Simulation summary

Q: What does HSE06 hybrid DFT give for tetragonal Ba2VO4 (I4/mmm, tetragonal)?
A: The highest spin moment of any atom is 0.972 μB.

Q: What does DFT-LDA give for monoclinic V5S8 (C2/m, monoclinic) (remark: doubtful: the moment doesn't fit the electron count, so bands are partly filled on this k-mesh)?
A: The highest spin moment of any atom is 1.936 μB.
Measurements on it find an ordered moment of 1.5 μB (for V, neutron diffraction).

Q: What does LDA+U give for triclinic Cu4As4ClF19 (P1, triclinic) (remark: not the ground state)?
A: The highest spin moment of any atom is 0.770 μB.

Q: What does HSEsol give for rhombohedral KPrTe2(11-20) surface (R-3m, rhombohedral) (4.6 Å film)?
A: The highest spin moment of any atom is 1.931 μB.